Task: estimate the r²SCAN+rVV10 result for CsGe2Ta8Te8 in #89.
Answer: calculated electronic band gap 0.00 eV

Experimentally, MoO3 (Pnma) has a band gap of 2.8 eV (powder, diffuse reflectance).
Q: What does HSE06 give for MoO3 in #176?
A: The calculated electronic band gap is 4.32 eV.

Task: estimate the PBEsol result for RbHf3N4 in #160.
Answer: calculated electronic band gap 0.00 eV

Task: estimate the HSE06 result for Ag20Bi3PdF32 in #121.
Answer: calculated electronic band gap 1.18 eV

Q: What does r²SCAN give for CaAl2SiO4(OH)4 in I41/a?
A: The calculated electronic band gap is 5.57 eV.

Q: What does HSE06 give for Sr3Ga2O5Cl2 in #139?
A: The calculated electronic band gap is 3.65 eV.

Q: What does PBEsol give for NaZr3Pd2N in #227?
A: The calculated electronic band gap is 0.00 eV.

Task: estimate the HSE06 result for Na2CaTaAs3 in #62.
Answer: calculated electronic band gap 1.39 eV

Task: estimate the r²SCAN+rVV10 result for rhombohedral perovskite BiAlO3.
Answer: calculated electronic band gap 3.38 eV

Task: estimate the HSE06 result for ZnHfO3 in #167.
Answer: calculated electronic band gap 5.21 eV

Task: estimate the HSE06 result for Rb3HoO3 in C2/m (remark: 4f levels left out).
Answer: calculated electronic band gap 3.45 eV

In the lab, PbS (phase not stated) shows a band gap of 0.41 eV (direct, bulk).
Task: estimate the r²SCAN+rVV10 result for PbS in #15.
Answer: calculated electronic band gap 1.31 eV

Q: What does HSE06 give for Ac2Zr2O7 in #74?
A: The calculated electronic band gap is 5.19 eV.

Q: What does r²SCAN+rVV10 give for SrPH in #160?
A: The calculated electronic band gap is 1.07 eV.

In experiments on CaSiN2 (Pbca), the optical gap is 4.16 eV (orthorhombic, powder, diffuse reflection spectrum).
Q: What does HSE06 give for orthorhombic CaSiN2?
A: The calculated electronic band gap is 4.84 eV.

Task: estimate the HSE06 result for Mg2PI in #164.
Answer: calculated electronic band gap 3.14 eV